Calculations on α-PbO2-type SnO2 (space group Pbcn) with DFT-PBE yield a cell volume per atom of 12.3 A^3/atom. When SnO2 (P42/mnm) is measured, the volume is 11.92 Å³/atom (diffraction).

With DFT-PBEsol, we obtain for GaBAl₂N₄ (space group P3m1, trigonal) a cell volume per atom of 9.6 A^3/atom.

Calculations on BaSrRu2O6 (space group Imm2) (+1% biaxial strain in the (001) plane) with DFT-PBE yield a cell volume per atom of 13.1 A^3/atom.

With MACE-MPA-0 (machine-learned potential), we obtain for gold (space group Fm-3m, cubic) a cell volume per atom of 18.1 A^3/atom. Experimentally, it has a volume of 16.88 Å³/atom (293 K, diffraction).

With DFT-PBEsol, we obtain for Ti2Ge (space group Fd-3m) a cell volume per atom of 17.4 A^3/atom.

With DFT-PBE, we obtain for Fe₃Co₂Ni (space group P4/mmm, tetragonal) (under biaxial strain of +1.5% in the (001) plane) a cell volume per atom of 11.6 A^3/atom.

With DFT-PBEsol, we obtain for Nb₆AlAs (space group Pm-3, cubic) a cell volume per atom of 16.7 A^3/atom.

With MACE-MPA-0 (machine-learned potential), we obtain for YPbPO (space group P4/mmm, tetragonal) a cell volume per atom of 20.4 A^3/atom.